DFT results

Calculations on ZnGePAs in R3m with PET-MAD-S 1.6 (machine-learned potential) yield a bulk modulus of 65 GPa.
With MACE-MPA-0 (machine-learned potential), we obtain for the Mg-Ti-Ni-Bi compound MgTiNi2Bi2 in R3m a bulk modulus of 76 GPa.
Calculations on SnGeSe2 in Pmc21 with LDA yield a bulk modulus of 40 GPa.
With MACE-MPA-0 (machine-learned potential), we obtain for ordered ScTa0.5Nb0.5O4 in C2 a bulk modulus of 145 GPa.
Calculations on clausthalite (PbSe) with PET-MAD-S 1.6 (machine-learned potential) yield a bulk modulus of 47 GPa. When it is measured, the bulk modulus is 54.1 GPa.
With GFN1-xTB (tight binding), we obtain for HfGeSi4N8 in P1 a bulk modulus of 174 GPa.
With SevenNet-0 (machine-learned potential), we obtain for Ga3Al2NP4 in R3m a bulk modulus of 84 GPa.
Calculations on ordered Bi2S0.5Se2.5 in C2/m with PET-OMat-S+D3(BJ) (machine-learned potential) yield a bulk modulus of 36 GPa.
With PBEsol, we obtain for Ga4Al3PAs6 in R3m a bulk modulus of 72 GPa.
With rSCAN, we obtain for zinc-blende Si0.5Ge0.5 in F-43m a bulk modulus of 85 GPa.
With PET-OMat-S (machine-learned potential), we obtain for Ti3Pt3Ge2Si in P3m1 a bulk modulus of 159 GPa.
With MACE-MPA-0 (machine-learned potential), we obtain for the magnesium cadmium zinc oxide Mg3CdZn2O6 in P3m1 a bulk modulus of 112 GPa.
Calculations on the calcium manganese cobalt phosphide CaMnCoP2 in I-4m2 with PET-OMat-S (machine-learned potential) yield a bulk modulus of 74 GPa.
With r²SCAN, we obtain for MgCdO2 in P4/mmm a bulk modulus of 156 GPa.
Calculations on the Ni-Ag-Cu compound NiAgCu2 in P4mm with MACE-MPA-0 (machine-learned potential) yield a bulk modulus of 125 GPa.
Calculations on BaRh2AsP in I4mm with PET-MAD-S 1.6 (machine-learned potential) yield a bulk modulus of 75 GPa.